1. rhombohedral CsIBr2 [R-3m]: MACE-MPA-0 (machine-learned potential) G_H 3.77 GPa, VRH Young's modulus 10.15 GPa, elastic constant C11 17.60 GPa, elastic constant C12 10.60 GPa, elastic constant C13 4.13 GPa, elastic constant C33 27.07 GPa
2. Rb2MgCl2Br2 [I4/mmm], (100) surface, 12.5 Å film: HSE06 surface energy per unit area 0.19 J m-2
3. tetragonal rubidium copper carbide (RbCuC2) [P42/mmc], neutral copper vacancy defect (Vac_Cu), supercell size: 32 atoms, reference: pure elements: HSE06 (remark: doubtful: it includes the strain energy of another functional's geometry) defect formation energy 3.95 eV
4. tetragonal hafnium titanium nitride (HfTi3N4) [I4/mmm], substitutional carbon impurity at the nitrogen site (C_N) (next to 1 Hf and 5 Ti), substitution level 1/16: PBEsol energy of substitution 1.75 eV
5. monoclinic niobium carbide (Nb10C7) [C2/m], (010) face, film thickness 15.5 Å: r2SCAN near-Fermi-level density of states (DOS, window half-width ≈ 0.2 eV) 0.541 states/eV per atom
6. LaPd2Al4Si [P4/nmm], Li substituting for Pd (5-fold site), 1 in 8: HSE06 near-Fermi-level density of states (DOS, window half-width ≈ 0.4 eV) 0.284 states/eV per atom
7. Zn3Al2Se6 [R3]: PBEsol+U calculated widest gap in the density of states around E_F 1.802 eV, calculated gap between the highest occupied and lowest unoccupied levels 1.802 eV
8. HgZn4S2Te3 [Cm], neutral Hg-on-Zn antisite (site 2 of 4), 30-atom cell, from the pure elements: PET-MAD-S 1.6+D3(BJ) (machine-learned potential) defect formation energy 1.11 eV
9. cubic iron germanide (Fe3Ge) [Pm-3m]: r2SCAN near-Fermi-level density of states (DOS, window half-width ≈ 0.4 eV) 0.452 states/eV per atom, spin polarization near E_F -5.41 %, maximum local spin moment 2.745 μ_B [measured: ordered moment = 2.2 μB (for Fe, magnetization and Mossbauer spectroscopy)]
10. hexagonal barium gold tin arsenide (Ba2Au2SnAs) [P-6m2], neutral gold vacancy defect (Vac_Au) (next to 3 As), supercell size: 24 atoms, reference: pure elements: MS0 (remark: doubtful: it includes the strain energy of another functional's geometry) defect formation energy 1.07 eV
11. trigonal Pt-Ag compound Pt3Ag2 [P-3m1]: r2SCAN near-Fermi-level density of states (DOS, window half-width ≈ 0.2 eV) 0.737 states/eV per atom
12. beta-AlCo, substitutional zinc impurity at the cobalt site (Zn_Co), substitution level 1/16: r2SCAN energy of substitution 1.73 eV